r2SCAN+rVV10 run on wolframite-type WMgO4 [P2/c], ε_biax = +1.6% in the (001) plane finished: cell volume per atom = 11.1 A^3/atom; vs experiment: unstrained WMgO4 (P2/c): volume = 10.98 Å³/atom (diffraction)
r2SCAN run on trigonal Zn3STe2 [P3m1] finished: heat of formation = -0.64 eV atom⁻¹
PBEsol run on rhombohedral PdCaO3 [R-3] finished: elastic stiffness coefficient c33 = 180.8 GPa, elastic stiffness coefficient c44 = 64.26 GPa, Poisson's ratio (Voigt–Reuss–Hill average) = 0.346, longitudinal wave speed cL in a polycrystal = 6.313 km/s, polycrystalline transverse sound velocity = 3.063 km/s, elastic Debye temperature θD = 442.6 K
LDA run on tetragonal Au2BaO2 [I4_1/amd] finished: cell volume per atom = 18.1 A^3/atom
PBEsol run on rhombohedral AlB4N5 [R3m], at 15 gigapascals finished: calculated energy band gap = 2.43 eV
r2SCAN run on hexagonal TaNb4C2N3 [P-6m2] finished: D_calc = 9.247 g/cm³, mean nearest-neighbour distance = 2.224 Å, unit-cell edge length a = 2.992 Å, lattice parameter c = 14.33 Å, average distance from the Ta site to its 6 nearest neighbors = 2.263 Å
r2SCAN+rVV10 run on tetragonal TaZrLuO6 [P4_2nm] finished: reciprocal of the direction-averaged inverse hole effective mass = 2.820 m_e
r2SCAN run on orthorhombic Al4SrBa [Imm2] finished: heat of formation = -0.29 eV atom⁻¹
HSE06 run on monoclinic AlLaSeS [Pm], ε_biax = +0.8% in the (001) plane finished: unit-cell edge length a = 4.265 Å, unit cell dimension b = 4.132 Å, lattice parameter c = 5.744 Å, D_calc = 4.816 g/cm³, mean nearest-neighbour distance = 2.591 Å, minimum first-shell coordination distance d_min of La = 3.057 Å
Stillinger-Weber (force field) run on rhombohedral Zn5S2SeTe2 [R3m], +0.5% strain applied along the [1-100] axis finished: lowest optical phonon frequency at Γ (imaginary shown as negative) = 42.48 cm^-1
PBEsol run on monoclinic Ta2PbO6 [C2/m] (remark: without LO-TO splitting) finished: highest-frequency Γ mode without LO–TO splitting = 820 cm^-1
PBEsol run on ThCdNAs [R-3m] (remark: without LO-TO splitting) finished: highest-frequency Γ mode without LO–TO splitting = 524 cm^-1